When Si3N4 (Fd-3m) is measured, the formation enthalpy is -776 kJ/mol (powder, oxide melt drop solution calorimetry). Calculations on γ-Si3N4 (space group Fd-3m) with PET-OMAD-S+D3(BJ) (machine-learned potential) yield a formation energy from the elements of -1.31 eV/atom.

Calculations on Mn2Pt6Ni (space group Fmmm) with HSE (remark: not the ground state; doubtful: it includes the strain energy of another functional's geometry) yield a formation energy from the elements of -0.48 eV/atom.

With SevenNet-l3i5 (machine-learned potential), we obtain for V4C3Si (space group P63/mmc) a formation energy from the elements of -0.56 eV/atom.

Calculations on Pb4SnSe5 (space group C2/m) with N12 (remark: doubtful: it includes the strain energy of another functional's geometry) yield a formation energy from the elements of -0.45 eV/atom.

Calculations on NdAuSb2 (space group P4/nmm) with r²SCAN yield a formation energy from the elements of -0.71 eV/atom.

Calculations on Al2In2PAsSb2 (space group Amm2) with PET-OMat-S (machine-learned potential) yield a formation energy from the elements of -0.21 eV/atom.

With GGA-PBEsol, we obtain for Ba2N (space group R-3m) a formation energy from the elements of -0.53 eV/atom.

In experiments on EuI2 (P21/c), the formation enthalpy is -574.6 kJ/mol (298 K, Knudsen effusion). Calculations on orthorhombic EuI2 (space group Pbca) with GGA-PBEsol yield a formation energy from the elements of -1.82 eV/atom.